Calculated properties

RuCoSi₂ [P2₁, No. 4], (100)-oriented surface, 4.6 Å thick layer; PBE; E_vac − EF 4.58 eV
C [R3̄m, No. 166], two-dimensional structure, 2-layer-thick film; LDA (remark: doubtful); E_vac − EF 4.50 eV [experiment: C (graphene, P63/mmc): work function 4.6 eV (monolayer)]
LaMnAs, film with its surfaces parallel to the (100) planes, around 8 Å in thickness, indices relative to the ordered structure's axes, outermost La exchanged for Y; r2SCAN (remark: doubtful); E_vac − EF 3.40 eV
VP, film with its surfaces parallel to the (101̄0) planes, thickness ~8 Å, S replacing the outermost P atoms; PBE (remark: doubtful); E_vac − EF 4.20 eV
CuSnO₂ [P4mm, No. 99], two-dimensional structure, 2-layer-thick film; rev-vdW-DF2 (remark: doubtful); E_vac − EF 5.27 eV
TaW₆ [C2/m, No. 12], (001)-oriented surface, 14.0 Å thick layer; PBE; E_vac − EF 3.52 eV
GeSb₂Te₄ [R3m, No. 160], two-dimensional structure, 2-layer-thick film; rev-vdW-DF2 (remark: doubtful); E_vac − EF 4.40 eV
Al₂MnCu [P4/mmm, No. 123], (110)-oriented surface, 7.9 Å thick layer; WC; E_vac − EF 4.64 eV
HfPdSi, (001) film, about 11 Å thick; r2SCAN; E_vac − EF 3.86 eV
rutile VO₂, (001)-oriented surface, 5.6 Å thick layer; LDA; E_vac − EF 5.07 eV [experiment: VO2 (P21/c): work function 4.81 eV]
VMoN₂ [P3̄m1, No. 164], (101̄0)-oriented surface, 4.8 Å thick layer; PBEsol; E_vac − EF 4.70 eV
L12 CuAu₃, (111)-oriented surface, 6.9 Å thick layer; PBEsol; E_vac − EF 5.28 eV
TaSnS₂Se₂ [Pm, No. 6], two-dimensional structure, 1L nanosheet; PBEsol (remark: doubtful); E_vac − EF 5.53 eV
CrSi2 [I4/mmm], (110) surface, 10.9 Å film; r2SCAN (remark: doubtful); E_vac − EF 4.20 eV [experiment: CrSi2 (P6222): work function 3.78 eV]
Hf, (10-10) film, about 11 Å thick, with Sc for the outermost Hf; r2SCAN+rVV10; E_vac − EF 3.43 eV
HfSnS₂Se₂ [Pm, No. 6], two-dimensional structure, 1L nanosheet; PBE+D3(BJ) (remark: doubtful); E_vac − EF 5.81 eV
LaRu₂As₂ [I4/mmm, No. 139], (100)-oriented surface, 6.3 Å thick layer; PBE; E_vac − EF 3.97 eV
SrIn₂SbP [P6₃mc, No. 186], (112̄0)-oriented surface, 6.6 Å thick layer; PBEsol; E_vac − EF 3.98 eV
CoNiGeSi [Pmm2, No. 25], (110)-oriented surface, 6.7 Å thick layer; LDA; E_vac − EF 4.82 eV
WC-type NbN, (112̄0)-oriented surface, 4.4 Å thick layer; rVV10; E_vac − EF 4.10 eV [experiment: NbN (phase not stated): work function 3.92 eV]
YNi2B2C [I4/mmm], (100) surface, 7.1 Å film; PBE; E_vac − EF 4.09 eV
Ti2SiGe [C2/m], (010) surface, 7.3 Å film; PBE; E_vac − EF 4.00 eV
PdNiSi₂ [Pmn2₁, No. 31], (010)-oriented surface, 5.4 Å thick layer; r2SCAN; E_vac − EF 5.01 eV
ε-TaN [P6̄2m, No. 189], (101̄0)-oriented surface, 7.5 Å thick layer; PBEsol; E_vac − EF 4.38 eV [experiment: TaN (phase not stated): work function 4.3 eV (film, approximate, gate metal)]
TiSSe [P6₃mc, No. 186], two-dimensional structure, 2-layer-thick film; LDA (remark: doubtful); E_vac − EF 5.68 eV
MoTe2 [P21/m], sheet, 1 layer; LDA; E_vac − EF 4.70 eV [experiment: MoTe2 (1T' (monoclinic), P21/m): work function 4.5 eV (film, UPS)]
Sb2SeTe2, P substituting for Se in a sheet, 25% P; TPSS (remark: doubtful); E_vac − EF 4.98 eV
Zr₂CN [R3̄m, No. 166], (101̄0)-oriented surface, 5.7 Å thick layer; PBEsol; E_vac − EF 3.77 eV
NbCu [P63/mmc], (10-10) surface, 3.4 Å film; PBE; E_vac − EF 2.60 eV
OsRuB₄ [Pmm2, No. 25], (110)-oriented surface, 7.3 Å thick layer; PBE; E_vac − EF 5.36 eV
B1 LaSe, (110)-oriented surface, 4.3 Å thick layer; r2SCAN+D3(BJ); E_vac − EF 2.46 eV
Cr, film with its surfaces parallel to the (001) planes, thickness ~10 Å, Fe replacing the outermost Cr atoms; WC (remark: doubtful); E_vac − EF 4.46 eV